NbGaF6 (Fm-3m) was studied in DFT-HSE06, where its calculated minimum vertical band gap equals 4.101 eV.
the KCN (010) surface (Cc) (d_slab = 4.4 Å) was studied in HSE12, where its calculated minimum vertical band gap equals 7.365 eV.
LiMgN (F-43m) was studied in DFT-HSE06, where its calculated minimum vertical band gap equals 3.694 eV. Experiment gives LiMgN (alloy, Fm-3m) a band gap of 3.3 eV.
Pb4SnS3Se2 (Cm) was studied in DFT-HSE06, where its calculated minimum vertical band gap equals 0.757 eV.
the CsRbTlSb (010) surface (Imm2) (d_slab = 12.4 Å) was studied in optB88-vdW, where its calculated minimum vertical band gap equals 0.202 eV.
LaCuO3 (Pbcm) was studied in r²SCAN+D3(BJ), where its calculated minimum vertical band gap equals 1.341 eV.
Within DFT-HSE06, the (010) surface of Sr2Sc2O5 (C2/m) (6.2 Å film) is found to have a calculated minimum vertical band gap of 3.955 eV.
Within DFT-HSE06, the CoPTe (100) surface (Pmn2_1) (d_slab = 5.4 Å) (remark: doubtful) is found to have a calculated minimum vertical band gap of 0.744 eV.